Simulation summary

hexagonal K$_{2}$SeS [P6$_{3}$mc], +4.5% equibiaxial strain in (0001) by revM06 -> theoretical bandgap 3.9 eV
rhombohedral tantalum niobium sulfide (TaNb$_{3}$S$_{8}$) [R3m] by rVV10 (remark: without LO-TO splitting) -> top zone-centre optical mode 378 1/cm
monoclinic Ba$_{2}$SrSnSe$_{3}$S [Pm] by HSE06 (remark: doubtful) -> electron effective mass 0.44 m₀
monoclinic InSb$_{3}$Se$_{3}$Te$_{3}$ [Pm] by r2SCAN+rVV10+SOC -> V/N 30 Å3/atom
tetragonal Mg$_{3}$Cu$_{4}$Al intermetallic [P4/mmm] by r2SCAN -> enthalpy of formation -0.1 eV/atom
monoclinic CaPb$_{2}$TeO$_{6}$ [C2/m] by HSE06 -> theoretical E$_{g}$ (direct) 3.795 eV
CsCl-type AuMg, +1.5% equibiaxial strain in (001) by SOGGA -> softest optical mode frequency at q = 0 (negative if unstable) 209.0 1/cm
monoclinic SrCa$_{3}$Ge$_{2}$O$_{8}$ [Pm], in the unit cell of SrCa$_{3}$Sn$_{2}$O$_{8}$ by HSE06 -> average nearest-neighbor distance ⟨d$_{NN}$⟩ 2.080 Å, average Ge-site bond length (6 nearest neighbors) 2.019 Å
Rb2TeBr4 [I4/mmm], on the lattice of Rb2SeBr4 by optB88-vdW (remark: without LO-TO splitting) -> top zone-centre optical mode 159 1/cm
SnTi2Te6 [P-31m] by rVV10 -> enthalpy of formation -0.4 eV/atom
BaSrPd2Ge6 [Amm2] by PBEsol -> enthalpy of formation -0.6 eV/atom
rhombohedral magnesium chromium fluoride (MgCrF$_{6}$) [R-3] by r2SCAN -> V/N 12 Å3/atom [measured: volume = 12.29 Å³/atom (diffraction)]
monoclinic zirconium tin selenide (ZrSnSe$_{4}$) [C2/m], in the unit cell of ZrTiSe$_{4}$ by rVV10 -> density of states N(E) averaged over approximately E$_{F}$ ± 0.2 eV 0.288 states/eV per atom
cubic zirconium indium nitride (Zr$_{6}$In$_{2}$N) [Fm-3m] by HISS -> theoretical bandgap 0.0 eV
rhombohedral scandium lead titanium oxide (Sc$_{2}$PbTiO$_{6}$) [R3], +1.2% equibiaxial strain in (0001) by PBEsol -> softest optical mode frequency at q = 0 (negative if unstable) 74.87 1/cm, average ε$_{∞}$ 6.196, n$_{∞}$ (orientational average) 2.489, optical birefringence (extraordinary minus ordinary) -0.100
hexagonal Zr$_{3}$Co$_{2}$In$_{3}$ intermetallic [P-62m] by MACE-MPA-0 (machine-learned potential) (remark: without LO-TO splitting) -> top zone-centre optical mode 182 1/cm